ScCuZnAl (#216)
functional: HSE06 hybrid DFT
single-crystal elastic constant C44: 74.45 GPa
polycrystalline Poisson's ratio ν (Hill average): 0.273
vL (polycrystal): 5.598 km/s
polycrystalline transverse sound velocity: 3.127 km/s
θD from elastic constants: 414.6 K

SrO (strontium oxide) (#194)
functional: DFT-LDA
volume per atom: 16.1 A^3/atom
measured: SrO (Fm-3m): volume = 17.01 Å³/atom (diffraction)

In4GaAs4P (R3m)
functional: r2SCAN meta-GGA
mass density: 5.320 g/cm³
average nearest-neighbor distance: 2.569 Å
unit-cell parameter a: 4.231 Å
lattice constant c: 51.93 Å
mean bond length between the P site and its 4 nearest neighbours: 2.539 Å

CrGaSe₃ (#11), spins alternating (010) planes
functional: CAM-B3LYP
net magnetic moment μ: 0.00 μB/atom

WNi₃ (#194)
functional: WC+SOC
density of states within about 0.2 eV of the Fermi energy: 0.900 states/eV per atom

Pd₄Ag₃Sn₂ (#12), on the lattice of Pd4Cu3Sn2
functional: r2SCAN meta-GGA
remark: doubtful
density of states within about 0.2 eV of the Fermi energy: 0.237 states/eV per atom

Hf₄SnS₇Se₃ (#156), +2.4% uniaxial strain along [11-20], other dimensions held
functional: rev-vdW-DF2
computed minimum vertical band gap: 1.151 eV

CH₇Ga₃O (#2), -1.2% biaxial strain in the (010) plane
functional: r²SCAN+D3(BJ)
remark: doubtful
orientationally averaged effective hole mass (harmonic average): 1.049 mₑ

Fe₆PtPd (#225)
functional: DFT (PBEsol)
enthalpy of formation: 0.01 eV/atom

La₃Au₂Pb₄ (#12)
functional: DFT (PBEsol)
volume per atom: 28.3 A^3/atom

LuTeF (#63)
functional: HSE06+D3(BJ)
computed minimum vertical band gap: 2.810 eV

AgCuAl3 (Imm2)
functional: DFT (PBEsol)
density of states within about 0.2 eV of the Fermi energy: 0.343 states/eV per atom

NaLiMgZrSe₄ (#10)
functional: AK13
orientationally averaged effective hole mass (harmonic average): 0.662 mₑ

Rh₂I₅Br (#8)
functional: DD-r²SCANH+SOC
computed minimum vertical band gap: 1.946 eV

NaLaTi2O6 (P4/mmm), +2% biaxial strain in the (100) plane
functional: DFT (PBEsol)
remark: doubtful
orientationally averaged effective hole mass (harmonic average): 1.210 mₑ

Ta₅Au₇ (#12), on the lattice of V5Au7
functional: r2SCAN meta-GGA
density of states within about 0.4 eV of the Fermi energy: 0.632 states/eV per atom

SiO₂ (silica) (#164)
functional: optB88-vdW
volume per atom: 9.4 A^3/atom
measured: SiO2 (P3221): volume = 12.55 Å³/atom (diffraction)

InGaB₂As₄ (#1), +1.5% biaxial strain in the (001) plane
functional: r2SCAN meta-GGA
longest center-to-vertex distance in the In coordination polyhedron: 2.564 Å
strain perpendicular to the (001) plane: -1.311 %

CoMn₂TaO₆ (#1)
functional: SevenNet-0 (machine-learned potential)
Hill shear modulus: 35.04 GPa
Young's modulus E in the Hill approximation: 95.84 GPa
polycrystalline Poisson's ratio ν (Hill average): 0.368
vL (polycrystal): 5.123 km/s
polycrystalline transverse sound velocity: 2.343 km/s
θD from elastic constants: 347.3 K

Ga₃Al₃P₄N₂ (#156), -2.4% biaxial strain in the (11-20) plane
functional: r²SCAN+D4
ΔE vs. the undeformed cell: 15.00 meV/atom
mean in-plane stress (negative in compression): -6.125 GPa

UCoSb (#216)
functional: MACE-MPA-0 (machine-learned potential)
remark: without LO-TO splitting
highest optical phonon frequency at Γ: 163 cm⁻¹

Cu3Ga2Sb (P4/mmm)
functional: r2SCAN meta-GGA
mass density: 7.985 g/cm³
average nearest-neighbor distance: 2.649 Å
unit-cell parameter a: 3.110 Å
lattice constant c: 9.712 Å
mean bond length between the Ga site and its 12 nearest neighbours: 2.736 Å

MoAu₅ (#189)
functional: SevenNet-l3i5 (machine-learned potential)
enthalpy of formation: 0.20 eV/atom

Ru2NiSn3 (Cmmm)
functional: r2SCAN meta-GGA
mass density: 9.127 g/cm³
average nearest-neighbor distance: 2.658 Å
unit-cell parameter a: 5.783 Å
cell length b: 9.092 Å
lattice constant c: 4.269 Å
mean bond length between the Ru site and its 10 nearest neighbours: 2.728 Å

Ta₆FeSb₂ (#189)
functional: r2SCAN meta-GGA
volume per atom: 17.9 A^3/atom

Ir₃AgCu₂Al₂ (#47)
functional: r2SCAN meta-GGA
mass density: 13.30 g/cm³
average nearest-neighbor distance: 2.571 Å
unit-cell parameter a: 4.199 Å
cell length b: 4.261 Å
lattice constant c: 6.038 Å
mean bond length between the Ir site and its 12 nearest neighbours: 2.723 Å

CrNi6Sn (P4/mmm), +2% uniaxial strain along [001], other dimensions held
functional: DFT (PBEsol)
net magnetic moment μ: 0.23 μB/atom

SrMnSn (#129), at 1 GPa
functional: r2SCAN meta-GGA
remark: doubtful: the gap is so narrow that the bands may be crossed or inverted
computed bandgap energy: 0.08 eV

Co₄Pd₅PtNi₂ (#1), P1 order with 25% unlike pairs
functional: EAM (force field)
energy difference ΔE with respect to the P1 arrangement having 40% dissimilar-atom pairs: -11.61 meV/atom

RaCr₂Bi₂ (#139), at 2 GPa
functional: TPSS
net magnetic moment μ: 0.00 μB/atom

V₅MoRu₄ (#123)
functional: r2SCAN meta-GGA
bulk modulus: 264 GPa

Si₂H₂Cl₄ (#14), at 3 GPa
functional: r²SCAN+D3(BJ)
lowest Γ-point phonon frequency excluding acoustic modes (imaginary reported as negative): 51.39 cm⁻¹